Calculated properties

## LiLuO2 in Pnma
HSE results
calculated smallest direct gap: 6.14 eV
mass density: 7.56 g/cm^3

## BiSeCl (bismuth selenochloride) in Pnma
HSE results
calculated smallest direct gap: 2.54 eV

## RbNa2ScF6 in R3c
LDA results
calculated smallest direct gap: 6.56 eV

## α-silver(II) fluoride
HSE results
calculated smallest direct gap: 2.66 eV
lab value: band gap = 2.2 eV (alpha-AgF2, ceramic, spectroscopic ellipsometry)

## Li3Al3O2(CN2)4 in P-3m1
HSE results
calculated smallest direct gap: 5.32 eV

## AlTe (aluminum monotelluride) in P6_3/mmc
HSE results
calculated smallest direct gap: 2.38 eV

## K10Pt5Cl24 in P4/mmm
HSEsol results
calculated smallest direct gap: 1.71 eV
calculated SOC-corrected band gap: 1.65 eV
mass density: 3.27 g/cm^3
energy above the convex hull of competing phases: 40 meV per atom

## rocksalt-derived Mg2NbN3 in C2/m
HSE results
calculated smallest direct gap: 2.23 eV
mass density: 4.92 g/cm^3
energy above the convex hull of competing phases: 18 meV per atom